DFT results

At the MACE-MPA-0 (machine-learned potential) level, A15 Ti3Ir in Pm-3n (-3% biaxial strain in the (111) plane, other dimensions held) shows an E<sub>strain</sub> of 40.82 meV atom⁻¹ and a direction-averaged in-plane stress σ<sub>ip</sub> (positive for tension) of -15.93 GPa.

At the DFT (PBEsol) level, TiNbCN in P4/mmm shows an average volume per atom of 10 Å³/atom.

According to SevenNet-l3i5 (machine-learned potential), SiGeAs<sub>2</sub>O in P2<sub>1</sub> (remark: doubtful: it relaxed to a cell whose proportions differ from the given one's by over 8%) has a lowest zone-center optical phonon frequency (negative if imaginary) of 35.00 cm-1.

According to DFT (PBE), PtNiGe<sub>2</sub> in P2<sub>1</sub>/m (+1% biaxial strain in the (001) plane, other dimensions held) has a mean NN distance of 2.433 angstrom, a shortest bond length from Ge to its first coordination sphere of 2.371 angstrom and a maximum first-shell bond length around germanium of 2.907 angstrom.

According to DFT (PBE), BaSrTi<sub>2</sub>O<sub>6</sub> in P4/mmm has a lowest zone-center optical phonon frequency (negative if imaginary) of -197.4 cm-1, a mean high-frequency relative permittivity of 6.575 and a static refractive index n(0) averaged over directions of 2.564. In experiments on Ba0.5Sr0.5TiO3 (alloy, Pm-3m), the electronic permittivity is 5.43 (298 K, square of refractive index, film deposited at 25% OMR, refractive index squared) and the refractive index is 1.97 (film, at 800 nm).

According to DFT (PBE), GdHgPb in P63/mmc has an average volume per atom of 27 Å³/atom.

According to CHGNet 0.3.0 (machine-learned potential), B20 RuGe in P213 (at 6 GPa) has an average volume per atom of 14 Å³/atom.

According to DFT (r2SCAN), HfTiO<sub>4</sub> in Pmmm (-1% biaxial strain in the (001) plane) has a direction-averaged in-plane stress σ<sub>ip</sub> (positive for tension) of -6.455 GPa.

At the DFT (PBEsol) level, 4H-ZnSe shows a lowest zone-center optical phonon frequency (negative if imaginary) of 43.86 cm-1.

According to PET-OMat-S (machine-learned potential), CuPt-ordered AlGaAs2 in R3m has a bulk modulus B<sub>0</sub> of 63 GPa.

According to DFT (r2SCAN), VN in P6<sub>3</sub>mc has an average volume per atom of 11 Å³/atom. As measured, VN (Fm-3m) has a volume of 8.77 Å³/atom (diffraction).

According to PET-OMAD-S (machine-learned potential), TaHf<sub>5</sub>CN<sub>5</sub> in P3m1 has a G<sub>VRH</sub> of 150.2 GPa, an aggregate Young's modulus Y (VRH) of 378.1 GPa, an elastic stiffness coefficient c<sub>11</sub> of 445.2 GPa, an elastic stiffness coefficient c<sub>12</sub> of 143.1 GPa, an elastic stiffness coefficient c<sub>13</sub> of 193.9 GPa and an elastic stiffness coefficient c<sub>33</sub> of 400.9 GPa.

At the DFT (PBE) level, Sm2Cr3Ge5 in C2/c shows an average volume per atom of 18 Å³/atom.

According to rVV10, WMoS<sub>3</sub>Te in P2<sub>1</sub>/m has a calculated lowest direct bandgap of 1.118 eV.

At the DFT (PBEsol) level, MgW in Cmmm (-3% biaxial strain in the (010) plane) shows a maximum first-shell bond length around magnesium of 3.254 angstrom and a strain along the (010) plane normal of 2.024 %.

At the PBE+U level, Sr<sub>2</sub>MnAs<sub>2</sub>O<sub>9</sub> in C2/c shows a magnetic moment per atom of 0.2 μB/atom.

According to PET-OMat-S (machine-learned potential), Co<sub>6</sub>ZrSiGe<sub>5</sub> in P6mm has a formation enthalpy of -0.4 eV/atom.

At the DFT (PBE) level, PdFeZn2 in P4/mmm (on the lattice of PdPtZn2) shows a density of states within about 0.2 eV of the Fermi energy of 0.729 states/eV per atom, a mean magnitude of the group velocity on the Fermi surface of 3.496 10⁵ m/s, a spin polarisation near the Fermi level of -43.13 % and a largest single-site spin moment (m<sub>max</sub>) of 2.536 μB.

According to HSE06@PBE, zinc-blende BP in F-43m has a calculated band-gap energy of 2.0 eV. In experiments on it, the band gap is 2.02 eV.

At the MACE-MPA-0 (machine-learned potential) level, LiCrF<sub>4</sub> in I4<sub>1</sub>/amd (remark: without LO-TO splitting) shows a top zone-centre optical mode of 584 cm-1.

At the PBE+D3(BJ) level, Ta<sub>3</sub>NbS<sub>7</sub>Se in P3m1 (+3% biaxial strain in the (0001) plane) shows a strain along the (0001) plane normal of -1.407 %.

At the DFT (PBEsol) level, Cd<sub>6</sub>S<sub>3</sub>Se<sub>2</sub>Te in Cm (-1.5% uniaxial strain along [001], other dimensions held) (remark: doubtful: the differences between the cells may be largely numerical noise or rounding) shows a CBM effective mass of 0.08 mₑ.

At the DFT (LDA) level, AgTaO<sub>3</sub> in R-3c (+3% uniaxial strain along [1-100]) (remark: doubtful) shows an orientationally averaged effective hole mass (harmonic average) of 1.685 mₑ.

According to DFT (r2SCAN), LuAuSSe in I4<sub>1</sub>md has an average volume per atom of 23 Å³/atom.

According to DFT (PBEsol), a sheet of Sb2Se2Te (+1.5% biaxial strain in its plane) (remark: doubtful) has a valence band maximum below the vacuum level of 5.5 eV.

At the DFT (LDA) level, ZrNbN<sub>2</sub> in P-6m2 (+3.6% uniaxial strain along [11-20], other dimensions held) shows a calculated band-gap energy of 0.0 eV.

According to MACE-MPA-0 (machine-learned potential), BaSrCu<sub>2</sub>O<sub>4</sub> in Amm2 (-0.8% uniaxial strain along [100]) has an E<sub>strain</sub> of 0.468 meV atom⁻¹ and a longitudinal stress in uniaxial tension (+) or compression (−) of -1.179 GPa.

At the hybrid DFT (HSE06) level, GeSc<sub>2</sub>Se<sub>2</sub>Te<sub>2</sub> in I-4m2 (+0.8% biaxial strain in the (001) plane) (remark: doubtful: the step to a band edge, which was taken from another method's bands, may not hold here) shows a calculated lowest direct bandgap of 0.935 eV.

According to WC, Sn<sub>9</sub>Ge<sub>3</sub>O<sub>16</sub> in C222 has a CBM effective mass of 0.26 mₑ.

According to DFT (LDA), Ga<sub>2</sub>AlSbAs<sub>2</sub> in I-4m2 (remark: without LO-TO splitting) has a top zone-centre optical mode of 363 cm-1.

According to DFT (PBE), NiAs-type MoN in P6<sub>3</sub>/mmc has a bulk modulus B<sub>0</sub> of 339 GPa. In the lab, MoN (δ, hexagonal) shows a bulk modulus of 345 GPa.

At the DFT (r2SCAN) level, TaSi7C8 in P3m1 shows a density of states within about 0.4 eV of the Fermi energy of 0.104 states/eV per atom.